DFT results

Calculations on Pb on the Sc site (Pb<sub>Sc</sub>) in ScB<sub>3</sub>O<sub>6</sub> [C2, #5] (1/4 substitution) with optB86b-vdW yield a total magnetic moment per cell of 1 Bohr magnetons and a largest atomic spin magnetic moment of 0.252 Bohr magnetons.
Calculations on a (110) film of AlAs (about 10 Å thick) with BLYP+D3(BJ) yield an electron affinity of 3.96 eV.
With r2SCAN, we obtain for a (001) slab of BiPO<sub>4</sub> [Cmcm, #63] (thickness t = 3.6 Å) an average nearest-neighbour interatomic distance of 1.648 angstrom, a slab thickness between the outermost nuclei of 2.436 angstrom and a minimum distance between any two atoms of 1.528 angstrom.
Calculations on a (110)-oriented film of intermetallic Ni<sub>2</sub>ZnGa (thickness ≈ 8 Å, Si substituted for the outermost Ga) with PBEsol yield an average nearest-neighbour interatomic distance of 2.413 angstrom, a thickness between the outermost atoms of 6.170 angstrom and a nearest-neighbor distance between a substituted site and the rest of the film of 2.395 angstrom.
Calculations on ordered PtS<sub>0.5</sub>Se<sub>0.75</sub>Te<sub>0.75</sub> [P3m1, #156] with r²SCAN+D3(BJ) yield a N(E) within ~0.4 eV of E<sub>F</sub> of 0.278 states/eV per atom.
With rev-vdW-DF2, we obtain for a 2D sheet of rhenium silver chloride ReAg<sub>2</sub>Cl<sub>6</sub> [R-3, #148] (thickness 1 layer) a cleavage energy of 0.26 J m⁻².
With HSE03, we obtain for antifluorite Na<sub>2</sub>Se a calculated energy gap of 2.84 eV.
Calculations on intermetallic Fe<sub>6</sub>Co<sub>2</sub>PtNi<sub>3</sub> [Amm2, #38] with LDA yield a N(E) within ~0.4 eV of E<sub>F</sub> of 1.350 states/eV per atom, a spin polarization near E<sub>F</sub> of 3.78 % and a largest atomic spin magnetic moment of 2.343 Bohr magnetons.
Calculations on neutral B in an interstitial position (B<sub>i</sub>) in B2 ZnAu [Pm-3m, #221] (32-atom host supercell, Au-rich regime) with PBE yield a formation energy E<sub>f</sub> of 2.50 eV.
Calculations on zircon-type LuPO4 [I41/amd] with PBEsol yield a cell length a of 6.795 angstrom and a length of lattice vector c of 5.951 angstrom. When LuPO4 (I41/amd) is measured, a = 6.783, c = 5.947 Å (diffraction).
Calculations on Zn on the Ir site (Zn<sub>Ir</sub>) in intermetallic ThIr [Cmcm, #63] (1/12 substitution) with r2SCAN yield an energy of substitution of 1.59 eV.
With PBEsol, we obtain for Ge on the P site (Ge<sub>P</sub>) (site 3 of 7) in ordered Ga<sub>0.5</sub>Al<sub>0.5</sub>P<sub>0.875</sub>As<sub>0.125</sub> [P3m1, #156] (14.3% Ge substitution) (remark: doubtful) a total magnetic moment per cell of 0.331 Bohr magnetons and a largest atomic spin magnetic moment of 0.113 Bohr magnetons.